* thiospinel copper cobalt sulfide: GGA-PBE lattice constant a 9.478 Å, density 4.831 g/cm³, mean distance to the nearest neighbour 2.255 Å; vs observed: a = 9.478 Å (carrollite, powder), density 4.83 g/cm³ (carrollite, calculated from X-ray cell)
* rhombohedral In₃ScO₆ (R3, #146): GGA-PBE density 6.221 g/cm³, mean distance to the nearest neighbour 2.127 Å, lattice constant a 5.523 Å, lattice constant c 14.71 Å, mean distance from the Sc site to its 6 nearest neighbours 2.153 Å
* alpha-NaOH (Cmcm), started as Cmcm: r²SCAN volume 10 Å³/atom; vs observed: NaOH (P21/m): volume 10.98 Å³/atom (diffraction)
* Ti2NbVN4 (C2/m), -0.8% biaxial strain in the (100) plane: GGA-PBE density of states within about 0.2 eV of the Fermi level 0.470 states/eV per atom
* monoclinic TaW₃S₈ (Cm, #8): PBE+D3(BJ) lattice constant a 12.01 Å, lattice constant b 3.199 Å, lattice constant c 11.09 Å, density 7.798 g/cm³, mean distance to the nearest neighbour 2.410 Å, β of the conventional cell 98.89 °
* monoclinic PZT 60/40 (Pb₅Zr₃Ti₂O₁₅) (Cm, #8), +2% uniaxial strain along [100], other dimensions held: GGA-PBEsol energy relative to the unstrained cell 3.264 meV/atom, uniaxial stress, positive in tension 3.749 GPa
* HfZrTi2Si8 (Cm), -0.5% biaxial strain in the (001) plane: GGA-PBE density of states within about 0.4 eV of the Fermi level 0.276 states/eV per atom, energy relative to the unstrained cell 0.819 meV/atom, mean in-plane stress, positive in tension -1.594 GPa
* alpha-titanium monoxide, +2% biaxial strain in the (001) plane: r²SCAN lattice constant a 9.506 Å, lattice constant b 4.219 Å, lattice constant c 5.763 Å, density 4.814 g/cm³, mean distance to the nearest neighbour 2.059 Å, shortest distance from O to its first shell of neighbours 1.981 Å; vs observed: TiO (C2/m): a = 9.34 Å (diffraction, on the paper's own axes); unstrained TiO (α, monoclinic, C2/m): density 4.93 g/cm³ (theoretical density)
* CrPtS4 (P2/m), -1.5% uniaxial strain along [001]: GGA-PBE net magnetic moment 0.4 μB/atom
* orthorhombic Ga₅BAsSb₅ (Pmm2, #25): PET-OMat-S (machine-learned potential) formation energy 0.0 eV/atom
* 24R-SiC (R3m), +1% biaxial strain in the (0001) plane, other dimensions held: PET-OMat-S (machine-learned potential) energy relative to the unstrained cell 3.677 meV/atom, mean in-plane stress, positive in tension 5.491 GPa
* tetragonal Mn₂HgSi (P4/mmm, #123): PET-OMat-S (machine-learned potential) shear modulus (Hill average) 39.61 GPa, Young's modulus (Hill average) 106.2 GPa, Poisson's ratio (Hill average) 0.340, longitudinal speed of sound in a polycrystal 4.067 km/s, transverse speed of sound in a polycrystal 2.002 km/s, elastic Debye temperature 276.2 K